Simulation summary

* β-Cl₃CrRb, (100) slab, 6.0 Å thick film: r2SCAN+rVV10 (remark: not the ground state) ionization potential 3.71 eV
* MgYNi₂Ga₂ intermetallic (P3̄m1), (112̄0) slab, 8.3 Å thick film: DFT (PBEsol) surface energy 1.51 J/m²
* antifluorite GeMg₂ (Fm3̄m), (110) slab, 13.5 Å thick film: hybrid DFT (HSE06) calculated smallest direct gap 0.865 eV [measured: bulk GeMg2 (fluorite, Fm-3m): smallest direct gap 1.6 eV (Γ15 to Γ1 transition, from optical spectra)]
* La₃Ir₃Ga₂ intermetallic (P2₁/m), neutral point defect V_{La} (8-fold site), 32-atom cell, chemical potentials of the pure elements: PET-OMat-S (machine-learned potential) formation energy 3.08 eV
* CaMgIn intermetallic (P6̄2m), (101̄0) slab, 13.8 Å thick film: DFT (r2SCAN) work function 3.16 eV
* HfAuAg intermetallic (P4/mmm), (110) slab, 9.9 Å thick film: vdW-DF (remark: doubtful: it includes the strain energy of another functional's geometry) surface energy 1.21 J/m²
* Hf2N (Pnnm), (010) surface, 10.9 Å film: DFT (PBEsol) work function 3.59 eV
* uranium technetium carbide UTcC₂ (Pnma): DFT (r2SCAN) lattice constant a 5.589 Å, lattice constant b 3.155 Å, lattice constant c 11.01 Å [measured: a = 5.4, b = 3.22, c = 10.9 Å (on the paper's own axes)]
* lanthanum ruthenium aluminum oxide LaRu₂AlO₆ (Pmn2₁), point defect Y_{La}, 1-in-4 replacement: DFT (r2SCAN) density of states within about 0.4 eV of the Fermi level 0.579 states/eV per atom
* As₄B₂In₃Sb (P1), point defect Ge_{As} (site 2 of 4), 1-in-16 replacement: DFT (r2SCAN) calculated gap between filled and empty levels 0.000 eV
* Br₆GeRbSb (P312): DFT (PBEsol) mean electron effective mass 0.60 electron masses
* niobium platinum boride Nb₆PtB₇ (C2/c), long dopant–dopant distance: hybrid DFT (HSE06) density of states within about 0.4 eV of the Fermi level 0.263 states/eV per atom
* Mg₂ScNi₉ intermetallic (R3̄m), point defect Ca_{Mg}, 1-in-6 replacement: DFT (r2SCAN) density of states within about 0.4 eV of the Fermi level 0.860 states/eV per atom, spin polarisation near the Fermi level -42.54 %, net spin moment of the cell 9.541 μB, largest spin moment on one atom 0.459 μB
* LaScNi₂Ga₂ intermetallic (P3̄m1), (101̄0) slab, 14.7 Å thick film: hybrid DFT (HSE06) calculated band gap 0.00 eV
* TaW₆Al intermetallic (P4/mmm), neutral point defect V_{Ta}, 32-atom cell, chemical potentials of the pure elements: hybrid DFT (HSE06) (remark: doubtful: it includes the strain energy of another functional's geometry) formation energy 4.43 eV
* Y₂Pt₂Sn intermetallic (P4/mbm), (100) slab, 3.8 Å thick film: hybrid DFT (HSE06) (remark: doubtful) density of states within about 0.2 eV of the Fermi level 0.368 states/eV per atom
* Y2RuNi (Fm-3m), (110) surface, 7.1 Å film: DFT (r2SCAN) mean distance to the nearest neighbour 2.839 Å, distance between the film's outermost nuclei 4.881 Å, shortest distance between two atoms 2.738 Å
* cesium thallium oxide CsTlO₂ (R3̄m), (112̄0) slab, 7.1 Å thick film: hybrid DFT (HSE06) mean distance to the nearest neighbour 2.278 Å, distance between the film's outermost nuclei 7.169 Å, shortest distance between two atoms 2.033 Å
* CdPd8Te6 (Cm), close pair: HSE12s (remark: doubtful: it includes the strain energy of another functional's geometry) interaction energy of the pair (negative for attraction) 0.288 eV
* HfPd₆Ag intermetallic (P4/mmm), point defect Li_{Pd} (next to 4 Ag and 8 Pd), 1-in-24 replacement: DFT (PBEsol) density of states within about 0.4 eV of the Fermi level 0.747 states/eV per atom
* strontium uranium copper sulfide Sr₂UCu₂S₅ (C2/m): PET-OMat-S+D3(BJ) (machine-learned potential) formation energy -1.48 eV per atom
* Au₃Ag₈ intermetallic (C2/m), (100) slab, 4.4 Å thick film: DFT (PBEsol) (remark: doubtful) density of states within about 0.2 eV of the Fermi level 0.304 states/eV per atom
* Ta₆Mo intermetallic (R3̄), (101̄0) slab, 10.5 Å thick film: mBEEF work function 4.33 eV
* MgSc₄PdCu₂ intermetallic (R3̄m): DFT (PBEsol) lowest optical phonon at the zone centre (negative if imaginary) 50.35 cm⁻¹